Simulation summary

## B2 TiRu, (110) surface plane, 13.1 Å slab
PBEsol results
remark: doubtful: it includes the strain energy of another functional's geometry
surface energy per unit area: 2.8 J/m²

## BaZrAl4Si2Ge2 [P2/m]
MACE-MPA-0 (machine-learned potential) results
polycrystalline shear wave velocity: 2.713 km/s
Debye temperature from elastic constants: 324.9 K

## cubic beryllium nickel silicide (Be<sub>4</sub>NiSi) [F-43m], neutral Be-on-Ni antisite defect (Be<sub>Ni</sub>), 24-atom supercell
MS2 results
D(E) averaged from about 0.4 eV below to about 0.4 eV above E<sub>F</sub>: 0.227 states/eV per atom

## delta′-NbN [P63/mmc]
r²SCAN+D3(BJ)-ATM results
D(E) averaged from about 0.4 eV below to about 0.4 eV above E<sub>F</sub>: 0.177 states/eV per atom

## monoclinic Bi<sub>2</sub>Sb<sub>2</sub>S<sub>3</sub>Se<sub>3</sub> [Cm], neutral Sb-on-S antisite defect (Sb<sub>S</sub>) (site 2 of 3), 30-site supercell, all Δμ = 0 relative to the elemental phases
SevenNet-0+D3(BJ) (machine-learned potential) results
formation energy: 0.9 eV

## tetragonal TaVRu<sub>2</sub> intermetallic [P4/mmm], (110) surface plane, 8.3 Å slab
PBE results
D(E) averaged from about 0.2 eV below to about 0.2 eV above E<sub>F</sub>: 1.086 states/eV per atom

## ThSb2 [Cmme], Pb substituting for Sb (5-fold site), under +1.5% of biaxial strain in the (110) plane, 1 in 16
PBEsol results
D(E) averaged from about 0.4 eV below to about 0.4 eV above E<sub>F</sub>: 0.517 states/eV per atom

## orthorhombic strontium calcium silicide (SrCaSi) [Pnma]
HSE06@PBE results
calculated smallest direct gap: 0.851 eV

## monoclinic platinum silver hydride (PtAg<sub>2</sub>H<sub>2</sub>) [C2/m]
PBEsol results
lattice parameter a: 4.775 angstrom
lattice constant b: 10.35 angstrom
unit-cell parameter c: 2.888 angstrom
D<sub>calc</sub>: 12.05 g/cm3
mean nearest-neighbor separation: 1.778 angstrom
average distance from Ag to the nearest atom: 1.927 angstrom

## rhombohedral ordered Sc<sub>0.5</sub>In<sub>0.5</sub>N [R-3m], neutral Sc monovacancy (V<sub>Sc</sub>), 28-site supercell, all Δμ = 0 relative to the elemental phases
PBEsol results
formation energy: 9.0 eV

## orthorhombic strontium bromide (SrBr<sub>2</sub>) [Pnma], (100) surface plane, 5.8 Å slab
PET-OMat-S (machine-learned potential) results
surface energy per unit area: 0.1 J/m²

## monoclinic ordered In<sub>0.25</sub>Ga<sub>0.75</sub>N [Cm], (010) surface plane, 8.2 Å slab
PBEsol results
E<sub>vac</sub> − E<sub>VBM</sub>: 5.6 eV

## monoclinic ordered PtGe<sub>0.25</sub>Si<sub>0.75</sub> [Pm], As atom occupying a Si lattice site (As<sub>Si</sub>) (site 2 of 3), 1 out of 12
PBE results
D(E) averaged from about 0.4 eV below to about 0.4 eV above E<sub>F</sub>: 0.282 states/eV per atom

## FeGa3 [P42/mnm]
LDA results
remark: doubtful: it includes the strain energy of another functional's geometry
E<sub>form</sub>: -0.2 eV atom⁻¹
experiment: formation enthalpy -99.2 kJ/mol (powder, 298 K, direct synthesis calorimetry)

## Zr2BC [R-3m]
PBE results
mean atomic volume: 14 A^3/atom

## In2GaTe2Se [P3m1], (11-20) surface, 4.2 Å film
PBEsol results
D(E) averaged from about 0.2 eV below to about 0.2 eV above E<sub>F</sub>: 0.277 states/eV per atom

## WC-type VN
PBEsol results
E<sub>form</sub>: -1.4 eV atom⁻¹
experiment: VN (face centred cubic, Fm-3m): formation enthalpy -218 kJ/mol

## Au2 K3 O2 Rb3 [P-4m2, tetragonal], neutral K antisite on the Rb site (site 1 of 2), 30-atom supercell, elemental reference states
PBE results
formation energy: -0.1 eV

## rhombohedral magnesium tin arsenide (MgSnAs<sub>2</sub>) [R3m], (11-20) surface plane, 6.4 Å slab
MACE-MPA-0 (machine-learned potential) results
surface energy per unit area: 0.5 J/m²

## trigonal ordered Sc<sub>0.5</sub>Ga<sub>0.5</sub>N [P3m1], (11-20) surface plane, 8.4 Å slab
PBE results
mean nearest-neighbor separation: 1.975 angstrom
extent of the slab's atomic coordinates along the surface normal: 7.070 angstrom
shortest interatomic distance: 1.869 angstrom

## WMo [Cmmm], (010) surface, 18.0 Å film
MACE-MPA-0 (machine-learned potential) results
surface energy per unit area: 3.0 J/m²

## monoclinic zirconium tin telluride (ZrSnTe<sub>4</sub>) [P2/m], isolated sheet, 2 monolayers
LDA results
D(E) averaged from about 0.2 eV below to about 0.2 eV above E<sub>F</sub>: 0.392 states/eV per atom

## tetragonal barium strontium niobium oxide (BaSrNb<sub>2</sub>O<sub>6</sub>) [P4/mmm], neutral O monovacancy (V<sub>O</sub>) (4-fold site), 30-atom supercell
PBE results
mean radial displacement of the defect's first coordination shell (positive outward): -0.011 angstrom
maximum atomic displacement in the host lattice: 0.062 angstrom

## WMoS2Te2 [P-6m2], P substituting for S, under -1.6% of biaxial strain in the (0001) plane (on the ordered crystal's own axes), 1 in 8
LDA results
remark: doubtful: it includes the strain energy of another functional's geometry
substitutional energy: 1.3 eV